Calculated properties

compound; symmetry; case; observed; functional; remark; result
Ga4AsN3; P-43m, cubic; -; -; DFT-PBEsol; -; computed band gap 0.00 eV
Pb2Sn2SO3; -; isolated sheet; -; rSCAN; -; valence band maximum below the vacuum level 4.72 eV
TiMo(010) surface; Cmmm, orthorhombic; 21.0 Å film; -; DFT-PBE; -; electronic DOS in a window of about ±0.2 eV centered on the Fermi energy 1.224 states/eV per atom
α-quartz silica(0001) surface; -; 11.0 Å film; bulk SiO2 (P42/mnm): optical gap = 8.75 eV (single crystal, 290 K, optical absorption threshold); DFT-PBEsol; -; computed direct band gap 3.697 eV
ordered CdI0.25Br1.25Cl0.5; -; isolated sheet; -; r2SCAN+D3(BJ); doubtful; valence band maximum below the vacuum level 7.17 eV
ordered Sc0.5In0.5N(001) surface; I41/amd, tetragonal; 6.8 Å film; -; DFT-PBEsol; doubtful: the gap is so narrow that the bands may be crossed or inverted; computed band gap 0.14 eV
ordered Ba0.5Sr0.5TiO3; P4mm, tetragonal; substitutional vanadium impurity at the titanium site (6-fold site), 1 in 6; -; DFT-PBE; -; "cell parameter a 3.967 Å; c-axis lattice parameter 8.108 Å; doped-site bond distance d_avg, averaged over the 6 nearest neighbours 1.966 Å; volume change per atom -0.778 %"
ordered Hf0.25Zr0.25Ti0.5O2(010) surface; Imm2, orthorhombic; 10.1 Å film; -; DFT (r2SCAN); -; computed band gap 2.18 eV
Au2CuSn3; Cmc21, orthorhombic; -; -; PET-OMat-S (machine-learned potential); -; "G_VRH 24.65 GPa; E_VRH 66.41 GPa; Poisson's ratio (Hill) 0.347"
hexagonal-diamond germanium; P63/mmc, hexagonal; neutral vacancy, under +1.2% of biaxial strain in the (0001) plane, 36-atom cell, from the pure elements; Ge (diamond cubic, Fd-3m): vacancy formation energy = 2 eV (approximate, charged vacancies, quenching); DFT-PBEsol; -; defect formation energy 2.26 eV
BaSnS2(010) surface; P21/c, monoclinic; 18.0 Å film; bulk BaSnS2 (monoclinic, P21/c): band gap = 2.4 eV; HSE06@PBE; -; computed band gap 2.35 eV
WMoTe4; Pmmn; sheet, 2 layers; -; HSE06@PBE; -; computed direct band gap 1.428 eV
HfSSe; P3m1, trigonal; isolated sheet, 5 layers; -; PBE+D3(BJ); -; computed band gap 0.58 eV
rutile tin dioxide(110) surface; -; 6.8 Å film; -; DFT (r2SCAN); doubtful: it includes the strain energy of another functional's geometry; surface energy γ 1.24 J/m2
Ag2NiSn; P4/nmm, tetragonal; -; -; SevenNet-0 (machine-learned potential); doubtful: it relaxed to a cell whose proportions differ from the given one's by over 8%; bulk modulus B_0 93 GPa
MgZnO2; R3m; (11-20) surface, 6.5 Å film; -; hybrid DFT (HSE06); -; electron affinity χ 3.00 eV